With GGA-PBE, we obtain for Ti2Ta3C3Sn2 in P3m1 a magnetic moment of 0.09 μB/atom. Calculations on Co2NiSi6 in P-3m1 with WC yield a computed band gap of 0.00 eV. With GGA-PBE, we obtain for H4AsF in P6_3mc (remark: doubtful) a volume of 27.6 Å³/atom. Calculations on trigonal Te with PET-MAD-S 1.6 (machine-learned potential) (remark: doubtful: it relaxed to a cell whose proportions differ from the given one's by over 8%) yield a volume of 36.5 Å³/atom. As measured, it has a volume of 33.77 Å³/atom (diffraction). Calculations on Y2PCl3 in P4/mmm (-1.5% biaxial strain in the (100) plane) with GGA-PBE (remark: doubtful) yield a density of states within about 0.2 eV of the Fermi level of 0.240 states/eV per atom. Calculations on Ti3HfSi8 in Imm2 with MACE-MPA-0 (machine-learned potential) yield a shear modulus (Hill average) of 104.0 GPa and a Young's modulus (Hill average) of 253.9 GPa. Calculations on α-B in R-3m with GLLB-SC yield a computed smallest direct gap of 2.273 eV. Experimentally, B (amorphous) has a smallest direct gap of 1.38 eV (film, from spectral dependence of imaginary permittivity, optical constants). With GGA-PBE, we obtain for Mn2Ni3Pd3N2 in P4mm (+0.8% uniaxial strain along [001]) a mean transverse strain of -0.237 %.